alpha-SnO (P4/nmm) by r2SCANh => computed Eg 0.78 eV; vs experiment: band gap 0.7 eV
hexagonal As4 Br1 Pr1 Sr2 Y2 (P6_3/mmc) by hybrid DFT (HSE06) (remark: 4f levels left out) => computed Eg 0.29 eV
triclinic Cs16 Li7 Na1 O32 Ta8 (P1) by r2SCANh => computed Eg 5.78 eV
wurtzite cadmium selenide by hybrid DFT (HSE06) => computed Eg 1.53 eV; vs experiment: band gap 1.8 eV (295 K)
K3TaNb2B6O18 (Pmn21) by DD-r2SCANH with spin-orbit coupling => computed Eg 6.67 eV
tetragonal Mo1 O5 S1 (P4/n) by hybrid DFT (HSE06) => computed Eg 1.78 eV
monoclinic vanadium tetrafluoride (VF4) (P2_1/c) by r2SCAN+U+rVV10 => computed Eg 2.12 eV
triclinic B11 Be5 F1 La4 O27 (P1) by HSE06 with spin-orbit coupling => computed Eg 7.27 eV